Zr2NiAg (Fm-3m, #225) | GGA-PBEsol | C44 23.39 GPa | Poisson's ratio (Voigt–Reuss–Hill average) 0.463
CsLiHgTe2 (Cmme, #67) | SCAN (remark: doubtful: it includes the strain energy of another functional's geometry) | E_form -0.88 eV/atom
La3InCu4O8 (R-3m, #166) | HSE (remark: doubtful: it includes the strain energy of another functional's geometry) | energy of mixing ΔE_mix (reference states: LaCuO2 and InCuO2, both in space group R-3m) 50.91 meV/atom
Sc2Ni2Ge (Immm), +3% biaxial strain in the (010) plane | r²SCAN | electronic density of states near the Fermi level (within about 0.2 eV) 0.655 states/eV per atom | energy difference ΔE with respect to the unstrained lattice 18.80 meV/atom | average in-plane stress (tensile positive) 6.182 GPa
Co2NiAl3 (C2/m, #12), -1.5% (001) biaxial strain | GGA-PBEsol | frequency of the lowest Γ-point optical mode (negative values denote imaginary frequencies) 172.2 cm-1
PdPtAgGa (I4/mmm, #139), -2% (001) biaxial strain | r²SCAN+D3(BJ)+SOC | calculated band gap 0.00 eV
Ag2InAlS2Se2 (C2, #5) | GGA-PBEsol | calculated E_g^dir 0.744 eV
KYTe2 (P-3m1, #164) | SG4 | C13 15.91 GPa | C33 55.23 GPa | C44 16.60 GPa | Poisson's ratio (Voigt–Reuss–Hill average) 0.258 | longitudinal wave speed c_L in a polycrystal 3.365 km s⁻¹ | aggregate shear-wave velocity V_S 1.921 km s⁻¹
2H-CuGaO2 (P63/mmc) | r²SCAN | aggregate shear-wave velocity V_S 3.252 km s⁻¹ | Θ_D (elastic) 488.7 K
Mg4P2O (I4/mmm) | r²SCAN | cell volume per atom 15.5 Å3/atom
Mn2FeNi (Pmm2, #25), at 4 gigapascals | MACE-MPA-0 (machine-learned potential) | frequency of the lowest Γ-point optical mode (negative values denote imaginary frequencies) 132.7 cm-1
BaYF5 (P4/mmm, #123), -0.75% (001) biaxial strain | SevenNet-l3i5 (machine-learned potential) | cell volume per atom 14.6 Å3/atom
Al2ZrN2 (R-3m, #166) | optB88-vdW | electronic density of states near the Fermi level (within about 0.2 eV) 0.243 states/eV per atom
NbTiMo4 (Cmmm, #65) | r²SCAN+rVV10+SOC | electronic density of states near the Fermi level (within about 0.2 eV) 0.559 states/eV per atom
ZrGeO4 (I4_1/amd, #141) | r²SCAN | lattice constant a 6.712 Å | lattice parameter c 6.275 Å | crystal density 5.353 g/cm³ | average nearest-neighbour interatomic distance 1.807 Å | mean Zr–neighbor distance (8 nearest neighbors) 2.217 Å; vs expt.: a = 6.694, c = 6.265 Å (powder, X-ray diffraction)
BaSr2AlO (P4/mmm, #123) | optB86b-vdW | electronic density of states near the Fermi level (within about 0.2 eV) 0.831 states/eV per atom
ZnTe, strained +6.75% in shear between [001] and [110] | bond-order (force field) | energy difference ΔE with respect to the unstrained lattice 10.06 meV/atom | tangential stress 1.704 GPa
TaW2NbP4 (P-6m2, #187) | GGA-PBEsol | cell volume per atom 14.8 Å3/atom
NbRuB (P-62m, #189) | MACE-MPA-0 (machine-learned potential) (remark: without LO-TO splitting) | highest Γ-point phonon frequency 506 cm-1
Ni8AgAu (P2/m, #10) | HSEsol (remark: doubtful: the cell isn't fully relaxed) | cell volume per atom 12.3 Å3/atom
LaRhH6 (R-3m, #166) | PBEsol+DMFT | calculated band gap 1.28 eV
Ag2TeI4 (I4/m, #87) | GGA-PBEsol | electron effective mass m* 0.55 mₑ
Ag2AcLaSe4 (P2/m, #10) | HSE | electron effective mass m* 0.19 mₑ
SnSTe (C2/m, #12), -1.6% (100) biaxial strain | r²SCAN+rVV10 | frequency of the lowest Γ-point optical mode (negative values denote imaginary frequencies) 60.86 cm-1